First-principles data

| crystal | symmetry | system | functional | remark | calculated energy gap [eV] | experimental value |
|---|---|---|---|---|---|---|
| ZnHfO3 | R3c | - | r²SCAN | - | 4.30 | - |
| SnO₂ (tin dioxide) | No. 154 | (0001) face, 6.4 Å thick film | HSE06@PBE | - | 2.86 | bulk SnO2 (tetragonal, P42/mnm): band gap = 3.6 eV |
| (010)-oriented ScIn₂Cu₃O₆ surface | No. 12 | 4.9 Å thick film | PBEsol | - | 0.77 | - |
| ZnCdTe₂ | No. 122 | - | PBE | - | 0.99 | - |
| Pb₄SnSe₅ | No. 139 | - | r2SCAN+rVV10 | doubtful: the gap is so narrow that the bands may be crossed or inverted | 0.10 | - |
| PbCdSeTe | R3m | (11-20) surface, 4.3 Å film | LDA | - | 1.59 | - |
| ZrMoS₄ | No. 51 | - | PBE+D3(BJ) | - | 0.00 | - |
| r-BN | R3m | - | r²SCAN | - | 4.63 | optical gap = 5.95 eV (3-layer polytype, 8 K, micro-photoluminescence) |